Computed values

TiZr2S6 (space group P-31c) was studied in optB88-vdW, where its me* equals 0.65 m_e. Within optPBE-vdW, MoTe2 (space group P21/m) (+1.12% shear strain between [001] and [010]) is found to have an electronic density of states near the Fermi level (within about 0.4 eV) of 0.363 states/eV per atom. Within hybrid DFT (HSE06), manganese aluminium boride MAB phase (space group Cmmm) (under biaxial strain of +2.4% in the (100) plane) (remark: doubtful: the cells may be in different spin or electronic states, so their differences needn't come from the stated change) is found to have an average volume per atom of 9.1 Å3/atom. As measured, unstrained Mn2AlB2 (Cmmm) has a volume of 9.35 Å³/atom (diffraction). Within r2SCAN+D3(BJ), CH8N4O4Te (space group P-1) is found to have a longest N bond length in the first coordination shell of 1.069 Å. Within DFT (LDA), AlIn3Sc2N6 (space group P3m1) (+3.6% biaxial strain in (0001), no Poisson relaxation) is found to have a theoretical energy band gap of 1.00 eV. Within DFT (r2SCAN), Mo5Ti (space group Cmmm) (lattice parameters set to HfMo5 values) is found to have a bulk modulus of 200 GPa. Within DFT-PBEsol, ZrSc4Se (space group C2/c) is found to have a heat of formation of -0.43 eV atom⁻¹. Co2RhSc3Ge3 (space group Amm2) was studied in SevenNet-l3i5 (machine-learned potential), where its lowest zone-centre optic mode frequency (negative when imaginary) equals 76.13 1/cm. Within DFT-PBEsol, Bi2Te3 (bismuth(III) telluride) (space group Fdd2) is found to have a theoretical smallest direct gap of 0.438 eV. When Bi2Te3 (R-3m) is measured, the smallest direct gap is 0.18 eV. ZrTa2S2Se4 (space group P3m1) was studied in DFT (LDA), where its heat of formation equals -1.06 eV atom⁻¹. Fe4Co4Mn (space group I4/mmm) was studied in DFT (r2SCAN) (remark: doubtful: it relaxed to a cell whose proportions differ from the given one's by over 8%; without LO-TO splitting), where its maximum zone-center phonon frequency (no LO-TO splitting) equals 284 1/cm. Mn3NP (space group Cmcm) (non-spin-polarized) was studied in DFT-PBEsol, where its electronic density of states near the Fermi level (within about 0.4 eV) equals 1.346 states/eV per atom and its E − EFM (FM-initialized reference) equals 125.1 meV per Mn atom.